Calculated properties

DFT-r2SCAN run on TcIrSi3 (Pna21) finished: magnetic moment = 0.00 μB/atom
DFT-r2SCAN run on Re2OsB6 (P63/mmc) finished: calculated band gap = 0.00 eV
DFT-r2SCAN run on ScAlTeO6 (P42nm), (100) slab finished: γ_surf = 1.38 J m-2
DFT-r2SCAN run on Fe2Co3Al (P4/mmm) finished: magnetic moment = 1.68 μB/atom
r²SCAN, Reuss's bound at 300 K run on Al16SiSb15 (I-43m) finished: Reuss bulk modulus K_R at 300 K (r2SCAN) = 54.8 GPa
PBE0 run on Cs2ErAlO4 (I-4) finished: cell volume per atom = 20.0 Å³ per atom
HSE06+D3 run on tetragonal silicon disulfide finished: cell volume per atom = 20.8 Å³ per atom [experiment: volume = 21.34 Å³/atom (diffraction)]
DFT-r2SCAN run on Zn3Al (R-3m) finished: magnetic moment = 0.00 μB/atom
DFT-HSE06 run on ordered Sr0.5Ca0.5O2 (C2) finished: calculated band gap = 5.30 eV
DFT-r2SCAN run on Re3Ru2OsB9 (P63mc) finished: bulk modulus K = 346 GPa
r²SCANh run on Ni3TeO6 (nickel orthotellurate) (R3) finished: cell volume per atom = 10.3 Å³ per atom [experiment: volume = 10.37 Å³/atom (292 K, diffraction)]
r²SCAN, for the best-conducting or the mean polarisation run on Ca3LaInO4 (I4mm) (remark: above a zero of ε1 at 0.46 eV that is too damped to count) finished: lowest plasmon energy for the electric field along the most conductive direction or averaged over directions = 12.78 eV
Boltzmann equation in r²SCAN run on BeSiF6 (R-3), temperature: 300 finished: orientationally averaged κ_lat at 300 K from r2SCAN = 4.9 W m-1 K-1, lowest principal lattice thermal conductivity at 300 K from the phonon Boltzmann equation with r2SCAN force constants = 4.39 W m-1 K-1, ratio of κ_L in the most conductive direction to that in the least conductive at 300 K (Boltzmann transport, r²SCAN) = 1.32, mean phonon Γ/ω at 300 K (r2SCAN BTE) = 6.17 %, off-diagonal share of the lattice thermal conductivity at 300 K from r2SCAN Boltzmann transport = 16.88 %
AMSET (on r²SCAN's bands) run on LaGa3O6 (C2/c), wavelength: 213, thickness: 1200, diameter: 40, bias: 3, gap: HSE06, bands: semilocal finished: electron mobility in the photodiode = 90.9 cm² V⁻¹ s⁻¹, hole mobility in the photodiode = 2.4 cm² V⁻¹ s⁻¹
DFT-r2SCAN run on HfZrCu (Fmmm), (311) surface finished: work function φ = 4.04 eV
r²SCAN+rVV10 run on GeSb2 (P-3m1), (01-12) slab finished: γ_surf = 0.51 J m-2
r²SCAN+rVV10 run on Rb4Ag3O2 (P321) (remark: the magnetic order is undecided) finished: magnetic moment = 0.00 μB/atom
DFT-r2SCAN run on In4Sn3 (R-3m) finished: current spin polarization P (majority minus minority) = 0.00 %, smallest principal value of the plasma frequency tensor = 7.64 eV, largest principal value of the plasma frequency tensor = 8.73 eV, ρλ = 9.3 10⁻¹⁶ Ω m², minimum ρλ over the transport axes = 8.6 10⁻¹⁶ Ω m², resistivity × electron MFP, worst axis = 11.2 10⁻¹⁶ Ω m²
DFT-HSE06 run on Cs8KYZr3Sb8 (C2) finished: calculated lowest direct bandgap = 1.06 eV, calculated band gap with SOC = 1.04 eV
r²SCAN+rVV10 run on NaCl-type protactinium monocarbide finished: calculated density = 12.37 g/cm^3, E_hull (compound itself excluded from the hull) = -52 meV/atom, cohesive energy = 7.86 eV/atom, DOS at the Fermi level = 0.76 per eV per atom
r²SCAN+U run on BaWO4 (P21/c) finished: calculated density = 7.17 g/cm^3, E_hull (compound itself excluded from the hull) = 30 meV/atom [experiment: BaWO4 (tetragonal, I41/a): density = 6.4 g/cm³]
Eliashberg theory (on r²SCAN's linear response, with PBEsol's spin-orbit correction) run on TiNbTe (P4/nmm), spin-orbit: if heavy finished: superconducting critical temperature T_c from the isotropic Eliashberg equations = 2.0 K, r2SCAN superconducting critical temperature from the anisotropic Eliashberg equations with any spin–orbit coupling (SOC) correction applied = 2.6 K, electron-phonon interaction constant λ = 0.56, r2SCAN logarithmically averaged phonon energy ħω_log, with the spin-orbit coupling correction if any = 16.3 meV, electronic heat capacity coefficient calculated with r2SCAN, after any correction for spin-orbit interaction = 8.10 mJ/(mol K²), r2SCAN London penetration depth λ_L in the clean limit, including any SOC correction = 78 nm
DFT-r2SCAN run on ZnSiCO (R3m) finished: elastic shear modulus = 111 GPa, Young's modulus of elasticity = 279 GPa
DFT-r2SCAN run on PbU2O2 (I4/mmm), (102) slab finished: work function φ = 3.28 eV